Computed values

MoSTe, two-dimensional (2D) nanosheet, ε_biax = +1% in plane | PET-OMat-S (machine-learned potential) | minimum optical phonon frequency ω_min at the Γ point (imaginary modes negative): 156.7 1/cm
SrScSn2Si2 (Amm2), -0.5% equibiaxial strain in (001) | LDA | cell volume per atom: 22.2 Å³/atom
Zn4SiGe3N8 (P1) | B3LYP | calculated Eg: 3.55 eV
HfNb2CN2 (P3m1) | PET-OMAD-S (machine-learned potential) (remark: without LO-TO splitting) | highest-frequency Γ mode without LO–TO splitting: 638 1/cm
CuZr (Cm), uniaxial [100] strain of +2.4%, laterally clamped | MACE-MPA-0 (machine-learned potential) | strain energy: 3.353 meV per atom | uniaxial stress (tension positive): 2.487 GPa
Sc3Al5N8 (Cm) | PBEsol | ⟨d⟩ from the Sc site to its 4 NNs: 2.063 angstrom
W3Ta4 (R3m) | LDA | density of states N(E) averaged over approximately EF ± 0.2 eV: 0.886 states/eV per atom
Bi2Se3 (Pnma), +1% equibiaxial strain in (100) | PBE+D3(BJ) (remark: doubtful) | hole effective mass (harmonic mean over directions): 0.377 m0 [expt.: unstrained Bi2Se3 (R-3m): hole mass = 0.125 m_e]
CsNaNiF4 (I4mm) | SevenNet-0 (machine-learned potential) | cell volume per atom: 18.2 Å³/atom
K2NiF4-type Ba2RuO4 (I4/mmm) | PBE | density of states N(E) averaged over approximately EF ± 0.2 eV: 0.572 states/eV per atom
Pb5S3Te2 (R-3m), +1.6% equibiaxial strain in (0001) | PBEsol | cell volume per atom: 29.0 Å³/atom
Ge3Si3N8 (P-6) | LDA (remark: doubtful: it includes the strain energy of another functional's geometry) | formation energy: -1.01 eV atom⁻¹
LiZnP (F-43m), under uniaxial strain of +2.25% in the [110] direction | PBE | cell volume per atom: 16.1 Å³/atom [expt.: unstrained LiZnP (F-43m): volume = 16.08 Å³/atom (diffraction)]
Al2PAs (P3m1), in the Ga2PAs lattice | PET-OMAD-S (machine-learned potential) | B0: 80 GPa
Pt2Si3 (P63/mmc) | r²SCAN | density of states N(E) averaged over approximately EF ± 0.2 eV: 0.250 states/eV per atom
NiFe2C2 (Pnnm) | PBE | formation energy: 0.35 eV atom⁻¹